Within r²SCANh, In$_2$K$_3$Te$_4$ (Pnnm, orthorhombic) is found to have a volume of 39.1 Å³/atom. Bi$_2$La$_3$Te (Immm, orthorhombic) was studied in r²SCAN+rVV10, where its volume equals 35.5 Å³/atom. Within DFT (r2SCAN), Ti$_5$Mg$_4$AgO$_{16}$ (P1, triclinic) is found to have a volume of 11.1 Å³/atom. Within hybrid DFT (HSE06), FeCuO$_3$ (R-3, rhombohedral) is found to have a volume of 9.7 Å³/atom. Bi$_4$CaTe$_7$ (P-3m1, trigonal) was studied in optB86b-vdW, where its volume equals 34.4 Å³/atom. ZnHg$_2$Te$_3$ (Cc, monoclinic) was studied in DFT (r2SCAN), where its volume equals 32.9 Å³/atom. Sn$_5$Ir$_3$Ac$_2$ (Ibam, orthorhombic) was studied in DFT (r2SCAN), where its volume equals 23.7 Å³/atom. BeHgSe$_2$ (Pna2$_1$, orthorhombic) was studied in r²SCAN+rVV10, where its volume equals 22.1 Å³/atom. Ta$_7$Rh$_8$Sr$_{16}$AsO$_{48}$ (I4/m, tetragonal) was studied in r²SCANh, where its volume equals 12.3 Å³/atom. Within r²SCANh, Al$_{18}$In$_{17}$VP$_{36}$ (Pm, monoclinic) is found to have a volume of 22.7 Å³/atom. Within DFT (r2SCAN), Ni$_2$NdSb$_2$ (I4/mmm, tetragonal) is found to have a volume of 20.1 Å³/atom. α-Nb$_2$CuO$_6$ was studied in hybrid DFT (HSE06), where its volume equals 11.5 Å³/atom. Experiment gives Nb2CuO6 (P21/c) a volume of 11.35 Å³/atom (diffraction). MnCu$_2$Te$_3$ (P2$_1$/m, monoclinic) was studied in DFT (r2SCAN), where its volume equals 24.6 Å³/atom. AlZnAsS (R3m, rhombohedral) was studied in r²SCAN+rVV10, where its volume equals 21.1 Å³/atom. VS5 (C2/c) (no spin) was studied in r²SCAN+rVV10, where its volume equals 19.5 Å³/atom. ZrSrO$_3$ (Cmcm, orthorhombic) was studied in hybrid DFT (HSE06), where its volume equals 13.8 Å³/atom. Measurements on ZrSrO3 (Pnma) find a volume of 13.79 Å³/atom (diffraction).